Computed values

SnO2 [No. 154]
functional: PBE+D3
atomic volume: 17 Å3/atom
experimental value: SnO2 (P42/mnm): volume 11.91 Å³/atom (diffraction)

Hg4SeTe3 [Fmm2]
functional: Stillinger-Weber (force field)
atomic volume: 32 Å3/atom

Fe7Co [No. 229], point defect Au_Co, on 1 of 4 sublattice sites
functional: GGA-PBEsol
DOS near E_F (about ±0.4 eV): 0.814 states/eV per atom
spin polarization near E_F: -0.55 %
cell spin magnetic moment: 73.65 μ_B
maximum local spin moment: 2.537 μ_B

Sb2Se2Te [No. 166], sheet, 1 layer thick
functional: r2SCAN+D4
CBM depth below vacuum: 4.6 eV

VSn2PtS8 [No. 3], sheet, 1 layer thick
functional: PBE+D3(BJ)
remark: doubtful: the cell's symmetry or starting geometry may have kept it from a lower structure
work function Φ: 6.0 eV

In5AlN6 [No. 156], neutral point defect V_In (site 2 of 5), supercell of 36 atoms
functional: GGA-PBE
cell spin magnetic moment: 2.999 μ_B

CoAl3 [Pm-3m], Ga substituting for Al, 1 in 24
functional: GGA-PBEsol
substitutional energy: 0.2 eV

BaH2 [Pnma]
functional: PET-OMat-S (machine-learned potential)
formation enthalpy: -0.5 eV atom⁻¹
experimental value: formation enthalpy -40.8 kcal/mol (298 K)

half-Heusler YAuPb(110) surface, t_film = 14.3 Å
functional: GGA-PBEsol
average nearest-neighbour interatomic distance: 2.884 Å
geometric slab thickness excluding atomic radii: 12.55 Å
minimum nearest-neighbour distance: 2.784 Å

anti-CdCl2-type Cs2O [R-3m], (11-20) surface, 4.1 Å film
functional: r2SCAN+D4
CBM depth below vacuum: 0.9 eV
experimental value: Cs2O (R-3m): electron affinity 0.6 eV

ordered CsI0.5Br0.5 [No. 139], point defect Te_Br, (001)-oriented, in-plane biaxial strain of -0.8%, 1 of 8 sites doped
functional: GGA-PBEsol
substitutional energy: 3.1 eV

rocksalt LiCl(110) surface, t_film = 7.2 Å
functional: SevenNet-l3i5 (machine-learned potential)
E_surf: 0.3 J/m2

GeSi2N4 [P21/m], (010) surface, 7.4 Å film
functional: r²SCAN
CBM depth below vacuum: 4.7 eV

ScTaRu2(110) surface [No. 225], t_film = 4.4 Å
functional: GGA-PBEsol
average nearest-neighbour interatomic distance: 2.549 Å
geometric slab thickness excluding atomic radii: 2.726 Å
minimum nearest-neighbour distance: 2.482 Å

ThSc3As4 [No. 221], neutral point defect V_Th, supercell of 32 atoms
functional: GGA-PBEsol
DOS near E_F (about ±0.4 eV): 0.262 states/eV per atom

Pb2ZrNbO6 [No. 83]
functional: GGA-PBEsol
DOS near E_F (about ±0.4 eV): 0.319 states/eV per atom